Relaxed structures from a DFT study of interstitial Ag in CdSe (P63mc)

They can include metastable forms and reference structures, such as a clean host or a free molecule. Learned potentials proposed many of the starting structures, and made any amorphous part.

A periodic cell (AgCd24Se24, net moment 1 μB), relaxed in DD-RSH-CAM:
49
Lattice="8.6326 0 -7.0431 -4.3163 7.476 -7.0431 4.3163 7.476 7.0431" pbc="T T T"
Ag 4.343 7.5 -12.635
Cd 4.334 4.938 -10.48
Se 4.309 4.971 -7.859
Se 2.143 8.72 -7.863
Se 6.469 8.718 -7.86
Cd 8.613 2.592 -7.056
Cd 4.308 2.474 -7.005
Cd 2.164 6.233 -7.001
Cd 6.452 6.232 -6.999
Cd 4.307 9.945 -7.002
Cd -0.026 9.957 -7.015
Cd 8.637 9.955 -7.006
Se 4.314 2.503 -4.364
Se 2.186 6.246 -4.365
Se 6.468 6.246 -4.362
Se 0.022 9.965 -4.376
Se 4.326 9.969 -4.365
Se 8.635 9.963 -4.368
Se 8.646 2.54 -4.334
Se -2.123 6.22 -4.338
Se 6.481 13.71 -4.348
Cd 2.169 1.245 -3.479
Cd 0.077 4.953 -3.494
Cd 4.326 4.987 -3.478
Cd 8.644 5.077 -3.48
Cd 2.174 8.729 -3.48
Cd 6.479 8.73 -3.481
Cd 10.795 8.732 -3.49
Cd 4.286 12.443 -3.492
Cd 0.016 12.454 -3.503
Cd 6.446 1.287 -3.443
Cd -2.105 8.753 -3.439
Se -0.006 5.045 -0.857
Se -0.005 12.438 -0.859
Se 4.361 12.422 -0.854
Se 2.128 1.228 -0.831
Se 4.31 4.969 -0.841
Se 8.584 4.953 -0.845
Se 2.157 8.714 -0.843
Se 6.471 8.712 -0.845
Se 10.787 8.714 -0.843
Cd 2.173 6.233 0.038
Cd 6.45 6.232 0.034
Cd 10.726 6.178 -0.02
Cd 4.315 9.938 0.039
Cd 2.222 13.636 -0.016
Se 2.185 6.243 2.675
Se 6.48 6.238 2.673
Se 4.329 9.954 2.678

A periodic cell (AgCd24Se24, charge -1), relaxed in DD-RSH-CAM:
49
Lattice="8.6326 0 -7.0431 -4.3163 7.476 -7.0431 4.3163 7.476 7.0431" pbc="T T T"
Ag 4.335 7.496 -12.585
Cd 4.336 4.974 -10.518
Cd 6.493 8.742 -10.525
Cd 2.181 8.75 -10.531
Se 4.283 4.986 -7.89
Se 2.167 8.722 -7.9
Se 6.458 8.696 -7.895
Cd 6.505 13.708 -7.059
Cd 8.609 2.487 -7.028
Cd 2.121 6.231 -7.037
Cd 6.456 6.206 -7.037
Cd 4.322 9.971 -7.036
Se 4.359 2.497 -4.419
Se 2.197 6.227 -4.397
Se 6.47 6.282 -4.398
Se 0.002 9.93 -4.445
Se 4.296 9.981 -4.396
Se 8.621 9.998 -4.428
Se 8.657 2.625 -4.306
Se -2.067 6.191 -4.306
Se 6.433 13.686 -4.332
Cd 2.213 1.231 -3.54
Cd 0.105 4.912 -3.486
Cd 4.348 4.979 -3.53
Cd 8.649 5.14 -3.459
Cd 2.153 8.714 -3.525
Cd 6.468 8.769 -3.528
Cd 4.25 12.45 -3.477
Se -0.017 12.386 -0.963
Se 2.152 1.238 -0.911
Se 4.326 4.973 -0.89
Se 2.156 8.684 -0.888
Se 6.456 8.729 -0.892
Se 10.757 8.732 -0.943
Se -0.014 4.96 -0.847
Se 8.646 5.001 -0.824
Se 4.273 12.455 -0.836
Cd 4.297 2.474 -0.043
Cd 2.157 6.194 -0.016
Cd 6.465 6.246 -0.015
Cd 0.001 9.936 -0.023
Cd 4.294 9.953 -0.004
Cd 8.625 9.955 -0.017
Cd 2.11 13.676 0.011
Se 6.459 6.223 2.616
Se 2.183 6.264 2.615
Se 4.363 9.931 2.626
Cd 4.307 4.951 3.454
Cd 2.157 8.762 3.471
